DFT results

formula  space group  system  functional  remark  result  measured
TaWTe4  P-6m2  -  DFT (LDA)  doubtful: it includes the strain energy of another functional's geometry  formation energy -0.20 eV per atom  -
W7Mo  P-4m2  -  optB88-vdW  -  DOS within ~0.2 eV of EF 0.348 states/eV per atom  -
HfZrN2  P-6m2  -2% uniaxial strain along [0001]  DFT (PBEsol)  -  V/N 11.4 Å³/atom  -
LiBr  Fm-3m  on the lattice of LiCl  GW (G0W0 from PBE)  -  calculated band-gap energy 7.87 eV  unstrained LiBr (NaCl structure, Fm-3m): band gap 7.6 eV
Cu3Co2Ni  P4/mmm  -  SevenNet-l3i5 (machine-learned potential)  without LO-TO splitting  highest phonon wavenumber at q = 0 (without LO–TO splitting) 323 cm^-1  -
In2GaAlSb4  Pmm2  +1.5% uniaxial strain along [010]  DFT (r2SCAN)  -  V/N 32.3 Å³/atom  -
Cd3MnAs2I2  P3m1  -  DFT (PBEsol)  -  magnetization M 0.62 μB per atom  -
Ga2BAs3  P3m1  pressurized to 1.5 GPa  r2SCAN+D4  -  calculated Eg^dir 0.370 eV  -
Ti3ZrSi4  Pmmm  biaxially strained by +0.8% in the (010) plane  DFT (PBEsol)  -  length of lattice vector a 3.716 angstrom; b lattice parameter 4.207 angstrom; cell parameter along the c axis 7.702 angstrom; ρ 4.788 g/cm3; avg. NN distance rNN 2.653 angstrom; minimum first-shell distance around Si 2.622 angstrom  -
VW3MoC4N  Cm  +2.25% axial strain along [100] at fixed cross-section  DFT (PBEsol)  -  DOS within ~0.2 eV of EF 0.163 states/eV per atom; strain energy Es 13.07 meV atom⁻¹; σ (uniaxial, tension positive) 18.50 GPa  -
TaNbI8  P422  -  PET-OMat-S (machine-learned potential)  doubtful: it relaxed to a cell whose proportions differ from the given one's by over 8%  C11 4.17 GPa; C12 0.12 GPa; C13 0.04 GPa; C33 55.22 GPa; C44 2.12 GPa  -
NbMoSe3S  P3m1  -  rev-vdW-DF2  -  Fermi-level density of states 0.511 states/eV per atom; Hill-averaged shear modulus GH 27.47 GPa; aggregate Young's modulus Y (VRH) 69.62 GPa; C11 165.5 GPa; C12 47.53 GPa; C13 12.25 GPa  -
Ti2GeSi3  C2  -  DFT (LDA)  -  DOS within ~0.2 eV of EF 0.364 states/eV per atom  -
BaCa3O4  C2/m  -  DFT (PBEsol)  -  mean distance between the barium site and the 6 closest atoms 2.642 angstrom  -
α-iron(III) phosphate  -  -  MACE-MPA-0 (machine-learned potential)  not the ground state  V/N 16.3 Å³/atom  volume 13.62 Å³/atom (173 K, diffraction)
Hg3Sb2  Pn-3m  on the lattice of Cd3Sb2  PBE+D4  doubtful  DOS within ~0.2 eV of EF 0.438 states/eV per atom  -